First-principles data

CdGeBi2 [P-4m2]; LDA; electronic DOS in a window of about ±0.2 eV centered on the Fermi energy 0.523 states/eV per atom
sodium iodide [Fm-3m, No. 225]; PBE+D3(BJ); electron effective mass 0.26 m0
tungsten diselenide, sheet, under an in-plane biaxial strain of +1%; HSE06; calculated direct band gap 2.029 eV
cubic MoO6Sr2Zn, uniaxially strained by +2% along [001], zero transverse strain; HSE03; calculated energy band gap 3.2 eV; vs measured: unstrained MoO6Sr2Zn (I4/m): band gap = 2.7 eV (powder, diffuse reflectance)
cadmium tin phosphide [R3m, No. 160], -0.8% [1-100] uniaxial strain; PET-MAD-S 1.6 (machine-learned potential); strain-induced change in total energy 0.317 meV per atom; uniaxial stress σ (positive in tension) -0.494 GPa
CeORbSe [Pmm2, No. 25]; MACE-MPA-0 (machine-learned potential) (remark: without LO-TO splitting); top zone-centre optical mode 272 cm⁻¹
HfO6SnSr2 [C2/m, No. 12], 3 GPa; optB88-vdW (remark: doubtful); harmonic average of the effective mass of holes over crystal directions 2.207 m0
Hf3ZrN4 [Imm2], +1% uniaxial strain along [010]; r2SCAN; longest Hf bond length in the first coordination shell 2.276 Å; mean lateral strain ε_lat -0.182 %